Simulation summary

chromium tantalum niobium carbide Cr₂TaNbC₄ (R3m), ordering with R3m symmetry, 20% of pairs unlike by GGA-PBEsol -> average DOS within approximately ±0.4 eV of the Fermi level 0.612 states/eV per atom, spin polarization ratio near the Fermi energy 28.51 %, highest spin moment of any atom 1.305 Bohr magnetons, energy per atom referenced to the R-3m-ordered phase with 40% unlike pairs 10.50 meV per atom
platinum telluride PtTe₂ (Pnma) by MACE-MPA-0 (machine-learned potential) (remark: doubtful: it includes the strain energy of another functional's geometry) -> formation energy from the elements -0.38 eV/atom [experimental value: PtTe2 (P-3m1): formation enthalpy = -81 kJ/mol (powder, 298.15 K, calorimetry)]
MnFeHfGa2 (I-4m2), on the lattice of MnFeHfSi2 by HSE (remark: doubtful: it relaxed to a cell whose proportions differ from the given one's by over 8%) -> calculated VBM–CBM gap 0.00 eV
PbNiC₂O₆ (R-3m) by LAK (remark: doubtful: it includes the strain energy of another functional's geometry) -> formation energy from the elements -1.56 eV/atom